Calculated properties

CdTe in C2, Al substituting for Cd (site 2 of 2), under -1.5% of biaxial strain in the (10-10) plane, 1 in 12 by PBE (remark: doubtful) -> lattice constant a 8.136 Å
Sn2CGe in P3m1, Sb substituting for Ge, 1 in 9 by PBE -> lattice constant a 3.967 Å, lattice constant c 6.747 Å, mean distance from the doped site to its 4 nearest neighbours 2.785 Å, change in volume per atom 1.741 %
Hf5CN4 in #166, V_N^0 (site 1 of 2), 30 atoms per supercell, pure elements as reference by PBE -> defect formation energy 3.15 eV
half-Heusler NiMnSb in F-43m, (110) surface, 4.2 Å film by PBE -> surface energy 1.18 J/m2
MoTaAs2I2 in #8 by PBE+D3(BJ) (remark: doubtful) -> density of states within about 0.2 eV of the Fermi level 0.385 states/eV per atom
Sn3MgO4 in #11, V_O^0 (site 1 of 4), supercell size: 32 atoms by HSE06@PBE -> calculated widest gap near the Fermi level 0.727 eV, calculated gap between filled and empty levels 0.727 eV
K2Ge2CS(11-20) slab in #156, 7.0 Å thick layer by PBE -> electron affinity 1.28 eV
AlFe2B2 MAB phase(100) slab, 4.3 Å thick layer by PBEsol -> net moment 0.53 μB/atom
delta-GaSe by LDA -> calculated smallest direct gap 0.555 eV; vs expt.: GaSe (P63mc): band gap 2.3 eV (film, 3 layers, 77 K, scanning tunnelling spectroscopy)
Sn4PbSe5(100) slab in #139, 8.5 Å thick layer by r²SCAN -> calculated band gap 1.00 eV
CoMgO2 in #7, V_O^0 (next to 3 Co and 1 Mg), 32 atoms per supercell, pure elements as reference by r²SCAN (remark: doubtful: it includes the strain energy of another functional's geometry) -> defect formation energy 4.58 eV
YLaP2O8 in #119, V_O^0 (site 1 of 2), 36 atoms per supercell, pure elements as reference by r²SCAN -> defect formation energy 5.30 eV